We ran PBE0 on Mo5Ge3 (space group P63/mcm) and found that its cell parameter a is 7.410 Å and its c-axis length is 5.066 Å.

We ran G0W0 and the Wannier-Mott model, for the lowest exciton, which may be dark or indirect on Sn3MgCs2Se8 (space group P212121) (on the r2SCAN+rVV10 structure) (remark: with the binding by the Wannier–Mott model) and found that its calculated optical (excitonic) gap is 2.58 eV. When it is measured, the band gap is 1.92 eV (orthorhombic).

We ran revPBE+D3 on L10 RhTi and found that its mean atomic volume is 14.2 Å³ per atom. As measured, it has a volume of 14.95 Å³/atom (diffraction).

We ran BEEF-vdW on SnZrS3 (space group Pnma) and found that its enthalpy of formation is -1.16 eV per atom.

We ran PBE+D3 on KAsSe2 (space group Cc) and found that its enthalpy of formation is -0.60 eV per atom.

When Pb2RbCl5 (space group P21/c) (on the r2SCAN+rVV10 structure) is calculated with HISS, the calculated Eg is 4.99 eV. Experiment gives it a band gap of 4.83 eV (monoclinic).

We ran RPBE on rutile IrO2 and found that its mean atomic volume is 11.1 Å³ per atom. In the lab, it shows a volume of 10.68 Å³/atom (diffraction).

We ran r2SCAN+D4 on AlBr3 (space group P21/c) and found that its enthalpy of formation is -1.23 eV per atom. In the lab, it shows a formation enthalpy of -526 kJ/mol (298 K).

We ran r2SCAN-L on KI (space group Fm-3m) and found that its zone-center TO phonon frequency is 102 1/cm. As measured, it has a zone-centre TO phonon of 101 cm⁻¹ (rock-salt, single crystal, from assignment of second-order Raman spectra).

When orthorhombic LaGaO3 (space group Pnma) is calculated with r2SCAN+D4, the elastic stiffness coefficient c33 is 340 GPa, the elastic stiffness coefficient c44 is 106 GPa and the elastic stiffness coefficient c66 is 95.9 GPa.

When tetragonal BiOI is calculated with BEEF-vdW (remark: without LO-TO splitting), the top zone-centre optical mode is 423 1/cm.

When Pb2VO8Se2Cl (space group P21) (on the r2SCAN structure) is calculated with LC-ωPBE, the calculated Eg is 7.53 eV. Experimentally, Pb2VO8Se2Cl (monoclinic) has a band gap of 2.41 eV.